Pt3Ag2 (P-3m1, #164); DFT-r2SCAN; cell volume per atom 15.9 Å³/atom
2H-WS2, two-dimensional (2D) nanosheet, 1L nanosheet; rev-vdW-DF2; theoretical bandgap 1.89 eV; vs expt.: WS2 (2H monolayer, P63/mmc): optical gap = 2.02 eV (monolayer, 300 K, photoluminescence)